At the DFT (r2SCAN) level, a (011)-oriented Hf3Cu4Si4 surface (Immm, orthorhombic) shows a work function of 3.87 eV.
At the GW (G₀W₀@r²SCAN) level, dolomite-type barium titanium borate (start: r²SCAN) shows a calculated band gap of 5.06 eV.
At the DFT (r2SCAN) level, a (100)-oriented CaGa5O8 surface (F-43m, cubic) (remark: perhaps lowered by a distortion) shows a surface energy of 0.42 J/m².
At the r²SCAN with independent particles and HSE06's gap, at long wavelengths level, Sb3AsS6 (Pmc2_1, orthorhombic) shows a long-wave birefringence by independent particles of 0.688 and a long-wave refractive index by independent particles of 3.62.
According to r²SCAN, with independent particles, Mg3Ni2O4(O2) (C2/m, monoclinic) (gap: own, wavelength: 365, period: 100, width: 30, height: 150) has a film's refractive index n at 365 nm of 2.16 and a film's extinction coefficient k at 365 nm of 0.64.
According to DFT (r2SCAN), Hf2NbMn3 (Amm2, orthorhombic) has a redness a* less yellowness b* of -3.9.
At the derived from AMSET without the carriers' screening of phonons (r²SCAN's bands fitted to HSE06's, with spin-orbit coupling), and from the phonons' Boltzmann equation (r²SCAN+rVV10) level, ordered Mg0.8Zn0.2Se (Cmc2_1, orthorhombic) (temperature: 900, bands: hse06, carriers: holes, doping: 19) shows a peak figure of merit with holes at 900 K for the lattice scaled from 300 K of 0.121.
At the r²SCAN+rVV10 level, a (10-14)-oriented Ga3Se surface (R-3m, rhombohedral) shows a surface energy of 0.50 J/m².
According to DFT (PBEsol), a (041)-oriented Ba3Au2Sn3 surface (Cmcm, orthorhombic) has a surface energy of 0.54 J/m².
According to Boltzmann equation in the hybrid HSE06, with La's mass set to 45, lanthanum chromium borate (R32, rhombohedral) (temperature: 300, mass of: La, mass: 45.0) (remark: without scattering by spins) has a lattice thermal conductivity along b at 300 K by the Boltzmann equation in HSE06, with one element's mass changed of 10.54 W/(m K) and a lattice thermal conductivity along c at 300 K by the Boltzmann equation in HSE06, with one element's mass changed of 12.21 W/(m K).
At the DFT (r2SCAN) level, Ba3Sn5 (Cmcm, orthorhombic) shows a bulk modulus of 32 GPa.
At the DFT (PBEsol) level, the (10-10) surface of Sr2Rh12Sn7 (P-6) shows a surface energy of 1.32 J/m².
At the r²SCAN, without spin-orbit coupling, over all directions level, Pb2MgO5 (Cmcm, orthorhombic) shows an electron effective mass of 0.23 electron masses.
At the r²SCAN+rVV10 level, ZrV2Te4 (C2/m, monoclinic) shows a volume of 26.0 Å³ per atom.
At the hybrid DFT (HSE06) level, calcite-type VBO3 (R-3c) shows a free path beyond which half of the heat is carried at 300 K by the Boltzmann equation in HSE06 of 45.5 nm, a share of the heat-carrying phonons' scattering that is by four-phonon collisions at 300 K by the Boltzmann equation in HSE06 of 3.2 % and a share of the lattice thermal conductivity in HSE06 at 300 K that is left in grains of 50 nm of 50.4 %.
According to DFT (r2SCAN), Cu4Zn3Ga (P4/mmm, tetragonal) has a redness a* less yellowness b* of 4.2.
At the DFT (r2SCAN) level, Sc4MgAg3 (Pmmm, orthorhombic) shows a formation energy of -0.20 eV per atom.
According to DFT (r2SCAN), HfMnAs (Pnma, orthorhombic) has a formation energy of -0.76 eV per atom.
According to r²SCAN+rVV10, ZnAl4As4Se (R3m, rhombohedral) has a shear modulus of 41 GPa and a Young's modulus of 105 GPa.
At the Eliashberg theory (on r²SCAN's linear response, with PBEsol's spin-orbit correction) level, Nb3Te4S2 (C2/m, monoclinic) shows a Sommerfeld coefficient γ in r2SCAN, with any correction for spin-orbit coupling of 9.88 mJ/(mol K²), a superconducting temperature by anisotropic Eliashberg theory in r2SCAN, with any correction for spin-orbit coupling of 0.2 K, an electron-phonon coupling λ of 0.40, a superconducting temperature by isotropic Eliashberg theory of 0.2 K, a London penetration depth without defects in r2SCAN, with any correction for spin-orbit coupling of 130 nm and a coherence length without defects in r2SCAN, with any correction for spin-orbit coupling of 1991 nm.
According to TASK, AgAsO2 (C2, monoclinic) has a calculated band gap of 3.45 eV.
At the r²SCAN+rVV10 level, a (312)-oriented ordered ZnSe0.2S0.8 surface (I-4, tetragonal) shows a surface energy of 0.66 J/m².
At the DFT (r2SCAN) level, a (110)-oriented Cu2Ag3 surface (P4/nmm, tetragonal) shows a surface energy of 1.17 J/m².
At the DFT (r2SCAN) level, AlB2-type thorium disilicide shows a bulk modulus of 114 GPa.
According to r²SCAN+rVV10, Ca3Ni2Sn7 (Cmmm, orthorhombic) has a formation energy of -0.47 eV per atom.
According to r²SCAN+rVV10, a (111)-oriented Zn2Sn2Sb3P surface (C2, monoclinic) has a surface energy of 0.65 J/m².
At the DFT (r2SCAN) level, SmAuAs2 (Pnma, orthorhombic) shows a product of λ and the phonons' mean square energy in r2SCAN of 60 meV² and a logarithmic mean energy of the phonons that couple in r2SCAN of 12.0 meV.
According to hybrid DFT (HSE06), mercury telluride (F-43m, cubic) has a calculated band gap of 0.00 eV. In the lab, it shows a band gap of 0 eV (a semimetal, at an unstated temperature).
According to hybrid DFT (HSE06), ordered CdSe0.2S0.8 (I-4, tetragonal) has a calculated band gap of 1.96 eV.
At the Boltzmann equation in r²SCAN+rVV10 level, Mg2Ga2Se4S (P-3m1) shows a share of the lattice thermal conductivity that is tunnelling between modes at 300 K by the Boltzmann equation in r2SCAN of 3.27 %, a ratio of the lattice thermal conductivity in r2SCAN with dispersion forces at 300 K in the best direction to that in the worst of 6.46, a lattice thermal conductivity in its worst direction at 300 K by the Boltzmann equation in r2SCAN of 0.99 W/(m K), a mean width of the phonons, as a share of their frequency, in r2SCAN with dispersion forces at 300 K of 2.6 % and a mean lattice thermal conductivity at 300 K by the Boltzmann equation in r2SCAN of 4.59 W/(m K).
According to r²SCAN+rVV10 with independent particles and HSE06's gap, at long wavelengths, LiTaTeO6 (R3, rhombohedral) has a long-wave birefringence by independent particles of 0.014 and a long-wave refractive index by independent particles of 2.02.
According to r²SCAN+rVV10, the (102) surface of Ga4SnAs2Se (I-42m) has an ionization energy of 5.05 eV.